Simulation summary

GeS2, isolated sheet, uniaxial strain of -1.5% in the sheet plane, transverse to the shortest primitive vector
functional: PBEsol
average distance from each atom to its closest neighbor: 2.235 Å
height difference Δz between the highest and lowest atoms: 2.867 Å
shortest S–X distance (X in the first shell): 2.232 Å
longest S bond length in the first coordination shell: 2.241 Å
in-plane transverse strain: -0.071 %

LaFe2 (space group Fd-3m), spins alternating (001) planes
functional: LDA
remark: doubtful: it includes the strain energy of another functional's geometry
E − E_FM (reference started ferromagnetic): 112.7 meV per Fe atom

SrLa3As3S (space group P-6m2)
functional: MACE-MPA-0 (machine-learned potential)
remark: without LO-TO splitting
maximum zone-center phonon frequency (no LO-TO splitting): 246 cm⁻¹

Pb3Zn3Sb2WO14 (space group P321)
functional: CHGNet 0.3.0 (machine-learned potential)
cell volume per atom: 15.7 Å3/atom

sodium titanium oxide NaTiO3 (space group No. 99)
functional: PW91
cell volume per atom: 13.6 Å3/atom

As2Cl12Cs4Mg (space group No. 166), +1% (10-10) biaxial strain
functional: PBEsol
remark: doubtful
effective mass of electrons: 0.55 mₑ

hafnium germanide Hf2Ge (space group No. 140)
functional: PBE
near-Fermi-level density of states (DOS, window half-width ≈ 0.2 eV): 0.396 states/eV per atom

C2N3Ti5 (space group No. 12), +1% (001) biaxial strain
functional: PET-OMat-S (machine-learned potential)
energy difference ΔE with respect to the unstrained lattice: 3.300 meV per atom
mean biaxial stress (tension positive): 5.292 GPa

lanthanum tantalum oxide LaTaO4 (space group No. 119), -0.5% strain applied along the [110] axis
functional: PBEsol
energy difference ΔE with respect to the unstrained lattice: 0.138 meV per atom
σ (uniaxial, tension positive): -0.485 GPa

tungsten silicide WSi2 (space group No. 191)
functional: MACE-MPA-0 (machine-learned potential)
cell volume per atom: 13.8 Å3/atom
measured: WSi2 (I4/mmm): volume 13.48 Å³/atom (diffraction)

MgGeSe2 (space group P-6m2)
functional: rVV10
E_form: -0.52 eV per atom

ordered Sc0.75In0.25N (space group No. 139)
functional: PBE
relative energy taking the C2/m atomic ordering with 46% unlike-species pairs as zero: 9.161 meV per atom

SmRuSi (space group P4/nmm), +2.4% biaxial strain in the (001) plane
functional: LDA (VWN)
net magnetization: 2.00 Bohr magnetons per atom
measured: unstrained SmRuSi (P4/nmm): saturation moment per atom 0.05 μB (magnetization)

gallium sulfide GaS (space group No. 166), -2.4% (0001) biaxial strain
functional: SevenNet-0+D3(BJ) (machine-learned potential)
cell volume per atom: 20.7 Å3/atom
measured: unstrained GaS (P63/mmc): volume 21.57 Å³/atom (diffraction)

titanium molybdenum nitride TiMoN2 (space group No. 9), +0.75% (100) biaxial strain
functional: PBEsol
near-Fermi-level density of states (DOS, window half-width ≈ 0.4 eV): 0.384 states/eV per atom
energy difference ΔE with respect to the unstrained lattice: 2.168 meV per atom
mean biaxial stress (tension positive): 5.229 GPa

L12 TaCo3 (space group Pm-3m), -3% biaxial strain in the (111) plane
functional: PBEsol
remark: doubtful
energy difference ΔE with respect to the unstrained lattice: 42.70 meV per atom

PtS2Se2Sn (space group No. 6), +2.4% strain applied along the [010] axis
functional: r2SCAN+rVV10
calculated VBM–CBM gap: 0.00 eV

silver iodide AgI (space group No. 225)
functional: GW (G0W0 from PBE)
calculated VBM–CBM gap: 1.30 eV
measured: AgI (wurtzite, P63mc): band gap 2.8 eV (300 K)

AsBiGePb (space group No. 160), -0.75% (10-10) biaxial strain
functional: rev-vdW-DF2
cell volume per atom: 28.7 Å3/atom

WMoSe4, sheet, -1.2% biaxial strain in its plane
functional: PBEsol
valence band maximum below the vacuum level: 5.21 eV

Mo3C (space group Cmcm), at 6 GPa
functional: PBE
cell volume per atom: 12.7 Å3/atom

ruthenium nickel silicide RuNiSi4 (space group No. 123)
functional: PBE
near-Fermi-level density of states (DOS, window half-width ≈ 0.2 eV): 0.354 states/eV per atom

CHfN2Nb2 (space group No. 164)
functional: WC
near-Fermi-level density of states (DOS, window half-width ≈ 0.2 eV): 0.361 states/eV per atom

lead zinc telluride PbZnTe2, isolated sheet, +0.5% equibiaxial in-plane strain
functional: AM05
remark: doubtful
CBM depth below vacuum: 4.15 eV

calcium nitride Ca2N (space group No. 166)
functional: PET-MAD-S 1.6 (machine-learned potential)
cell volume per atom: 23.8 Å3/atom
measured: volume 24.02 Å³/atom (298 K, diffraction)

Ti4CrFe2Cu (space group R3m)
functional: PBE
E_form: -0.20 eV per atom

hafnium tin oxide Hf2Sn3O10 (space group No. 166)
functional: SevenNet-l3i5 (machine-learned potential)
cell volume per atom: 11.3 Å3/atom

lithium palladium gallium fluoride LiPdGaF6 (space group No. 163), (0001) plane strained biaxially by +2%, remaining dimensions unchanged
functional: PBEsol
near-Fermi-level density of states (DOS, window half-width ≈ 0.4 eV): 0.558 states/eV per atom
energy difference ΔE with respect to the unstrained lattice: 3.912 meV per atom
mean biaxial stress (tension positive): 3.469 GPa

4H-CSi (space group No. 186)
functional: PBE0@PBE
calculated smallest valence-to-conduction band gap at the same k-point: 5.076 eV
measured: CSi (cubic, F-43m): smallest direct gap 6.0 eV (300 K)

MoTiTe4 (space group P4/mmm), +0.75% biaxial strain in the (001) plane
functional: vdW-DF-cx
near-Fermi-level density of states (DOS, window half-width ≈ 0.2 eV): 1.144 states/eV per atom
spin polarization around the Fermi energy: 1.87 %
maximum spin magnetic moment on a single atom: 1.247 μ_B

ordered Hg0.5Zn0.5Te (space group No. 115), uniaxial strain ∥ [001]: -4.5%, transverse dimensions constant
functional: Stillinger-Weber (force field)
energy difference ΔE with respect to the unstrained lattice: 13.08 meV per atom
σ (uniaxial, tension positive): -3.132 GPa

BiGaGe3Te6 (space group No. 160), -2.4% (0001) biaxial strain
functional: rev-vdW-DF2
energy difference ΔE with respect to the unstrained lattice: 7.164 meV per atom
mean biaxial stress (tension positive): -1.638 GPa